compound  symmetry  case  functional  remark  result  experiment
Ti3Ru  Fm-3m  (110) surface, 6.6 Å film  DFT (PBEsol)  -  magnetic moment 0.2 Bohr magnetons per atom  -
GdNbO4  C2/c  (010) surface, 11.0 Å film  HSE06 hybrid DFT  -  calculated band-gap energy 5.0 eV  bulk GdNbO4 (monoclinic fergusonite, C2/c): band gap = 4.93 eV (powder, UV-vis diffuse reflectance)
MgZn4Se4Te  Cm, #8  (010)-oriented surface, 4.1 Å thick film  HSE06 hybrid DFT  -  calculated band-gap energy 3.5 eV  -
AlPSe3  C2/m, #12  neutral selenium antisite on the phosphorus site (SeP), relative to the pure elements, supercell of 30 atoms  r2SCAN+D3(BJ)  -  ΔE_f 0.8 eV  -
Ti6IrGe2  P-62m  neutral Ti vacancy (13-fold site), 27-atom cell, from the pure elements  MACE-MPA-0 (machine-learned potential)  doubtful: it relaxed to a cell whose proportions differ from the given one's by over 8%  ΔE_f 2.6 eV  -
Nb3GaC  Cmcm, #63  -  DFT (PBEsol)  doubtful: two programs disagree under PBEsol  absorption index k at 589 nm 2.887  -
Cu2ZrS3  C2/m, #12  (110)-oriented surface, 10.9 Å thick film  r2SCAN meta-GGA  -  IP 5.5 eV  -
Fe6Ga  R-3m, #166  (0001)-oriented surface, 5.7 Å thick film  HSE06 hybrid DFT  -  calculated band-gap energy 0.0 eV  -
Y8SbTe4Se3  R-3m  neutral Y vacancy (next to 3 Se and 3 Te), 32-atom cell, from the pure elements  SOGGA11  doubtful: it includes the strain energy of another functional's geometry  ΔE_f 1.7 eV  -
Rh4ScSn7  Imma  middle pair  r2SCAN meta-GGA  -  closest separation of the Sc atom pair 4.756 Å  -
ilmenite NiTiO3  R-3  Bi substituting for Ti, 12.5% Bi  DFT (PBEsol)  not the ground state  unit-cell edge length a 5.070 Å; c 13.58 Å; ⟨d⟩ from the doped site to its 6 NNs 2.249 Å; per-atom volume change ΔV/V_0 2.952 %  -
RhF3  Fd-3m  O substituting for F, 1 in 24  HSE06 hybrid DFT  -  calculated largest gap near E_F 2.508 eV; calculated E_LUMO − E_HOMO 2.508 eV; M_tot per cell 1 μB; maximum spin magnetic moment on a single atom 0.556 μB  -
Nb2TiVO8  Imm2  (010) surface, 10.0 Å film  DFT (PBEsol)  doubtful: a label or description may not fit the structure that was computed  magnetic moment 0.2 Bohr magnetons per atom  -
Sc2Ni12P7  P-6, #174  -  HISS  -  density of states within about 0.4 eV of the Fermi energy 0.338 states/eV per atom  -
Ga2SiS  I-42d  (110) surface, 5.9 Å film  HSE06 hybrid DFT  -  surface formation energy 0.8 J/m²  -
vacancy-ordered double perovskite Rb2ZrCl6  Fm-3m  -  r2SCAN+rVV10  -  volume per atom 28 Å³/atom  volume = 29.29 Å³/atom (diffraction)
Y6Ru5Ag  -  (001) thin film, thickness ≈ 7 Å, indexed as {110} in the underlying cubic cell, Os substituted for the outermost Ru  r2SCAN meta-GGA  -  E_vac − E_F 3.9 eV  -
LaAuGe  P-6m2, #187  substitutional indium impurity at the germanium site (InGe), 1/12 substitution  r2SCAN meta-GGA  -  density of states within about 0.4 eV of the Fermi energy 0.561 states/eV per atom  -
Co3NiSe7S  Cm  -  r2SCAN+rVV10  -  mean nearest-neighbour (NN) distance of selenium for a coordination number of 3 2.359 Å; mean nearest-neighbour (NN) distance of sulfur for a coordination number of 3 2.240 Å  -
FeCuO3  R-3, #148  (0001)-oriented surface, 13.6 Å thick film  r2SCAN+rVV10  not the ground state  maximum spin magnetic moment on a single atom 1.982 μB  -
RuPtNi2Al2  -  (110) thin film, t ≈ 8 Å, outermost Al atoms replaced with Cu  r2SCAN meta-GGA  doubtful: the cell isn't fully relaxed  density of states within about 0.2 eV of the Fermi energy 0.829 states/eV per atom; near-E_F spin polarization -12.97 %; maximum spin magnetic moment on a single atom 1.489 μB  -
SrSiO3  P-1  Lu substituting for Sr (site 3 of 3), 1 in 6  r2SCAN meta-GGA  -  substitution energy 1.7 eV  -
rutile magnesium fluoride  P42/mnm, #136  (101)-oriented surface, 12.8 Å thick film  HSE12  -  E_vac − E_CBM 1.6 eV  -
Rh2AgSn2  P4/mbm, #127  (101)-oriented surface, 11.4 Å thick film  HSE06 hybrid DFT  -  calculated band-gap energy 0.0 eV  -
Ga7P2As3Sb2  P1, #1  neutral arsenic vacancy (VAs) (site 3 of 3), relative to the pure elements, supercell of 28 atoms  MACE-MPA-0 (machine-learned potential)  -  ΔE_f 2.5 eV  -
NbW2MoTe8  P3m1, #156  neutral molybdenum antisite on the tungsten site (MoW) (site 1 of 2), 36-atom simulation cell  DFT-LDA  -  density of states within about 0.4 eV of the Fermi energy 0.291 states/eV per atom  -
InGa3N2As2  R3m, #160  (11-20)-oriented surface, 5.4 Å thick film  HSE12s+SOC  -  calculated minimum direct band gap 1.313 eV  -
CaInO2Cl  C2/m, #12  -  r2SCAN meta-GGA  -  unit-cell edge length a 11.11 Å; cell length b 3.970 Å; c 8.467 Å  -
Ca2Y4HfTiP8  C2/m, #12  -  DFT-LDA  doubtful: it includes the strain energy of another functional's geometry  formation enthalpy -1.4 eV/atom  -
LiLa2FeO6  R-3, #148  -  r2SCAN+rVV10  not the ground state  calculated largest gap near E_F 1.201 eV; calculated E_LUMO − E_HOMO 1.201 eV  -
Cs2CoS2F  P-3m1, #164  substitutional barium impurity at the cesium site (BaCs), 1/8 substitution  MS0  doubtful: the run may have ended in a false, metastable or unconverged electronic or spin state  M_tot per cell 1 μB; maximum spin magnetic moment on a single atom 1.249 μB  -
NaMnCl3  R-3  neutral Na vacancy, 30-atom cell, from the pure elements  MACE-MPA-0 (machine-learned potential)  -  ΔE_f 2.7 eV  -